{"formula": "TaWMo2Se8", "sg": "P-6m2", "case": "+3% biaxial strain in the (0001) plane", "xc": "rev-vdW-DF2", "volume [Å³ per atom]": 22}
{"formula": "C48H20Cl4", "sg": "P-1, triclinic", "case": "at 2 gigapascals", "xc": "HSE06+D3(BJ)", "remark": "doubtful: the cell isn't fully relaxed", "volume [Å³ per atom]": 9, "experiment": "C48H20Cl4 (P-1) at ambient pressure: volume = 10.75 Å³/atom (200 K, diffraction)"}
{"formula": "stannite Cu2HgSnSe4", "sg": "I-42m", "case": "+1% biaxial strain in the (001) plane", "xc": "AM05", "volume [Å³ per atom]": 25, "experiment": "unstrained Cu2HgSnSe4 (I-42m): volume = 24.25 Å³/atom (diffraction)"}
{"formula": "Cu2HgSiSe2Te2", "sg": "C2, monoclinic", "xc": "PET-MAD-S 1.6 (machine-learned potential)", "volume [Å³ per atom]": 25}
{"formula": "Y6AsS4", "sg": "Cmcm, orthorhombic", "xc": "SevenNet-l3i5 (machine-learned potential)", "volume [Å³ per atom]": 23}
{"formula": "RbCu4Bi3", "sg": "P4/mmm, tetragonal", "xc": "SevenNet-l3i5 (machine-learned potential)", "volume [Å³ per atom]": 25}
{"formula": "Ti6MoFe", "sg": "I4/mmm", "xc": "EAM (force field)", "volume [Å³ per atom]": 16}
{"formula": "InNbP2O8", "sg": "C2/m", "case": "at 9 GPa", "xc": "DFT (PBEsol)", "volume [Å³ per atom]": 12}
{"formula": "Nd2AlNO3", "sg": "I4mm, tetragonal", "xc": "DFT (PBEsol)", "volume [Å³ per atom]": 12, "experiment": "volume = 12.28 Å³/atom (diffraction)"}
{"formula": "Ruddlesden-Popper Ba2SnO4", "sg": "I4/mmm", "xc": "r2SCAN meta-GGA", "volume [Å³ per atom]": 16, "experiment": "volume = 16.17 Å³/atom (diffraction)"}
{"formula": "Al2BN2P", "sg": "P3m1, trigonal", "xc": "r2SCAN meta-GGA", "volume [Å³ per atom]": 11}
{"formula": "AgAl2S3I", "sg": "Cm, monoclinic", "xc": "DFT (PBEsol)", "volume [Å³ per atom]": 24}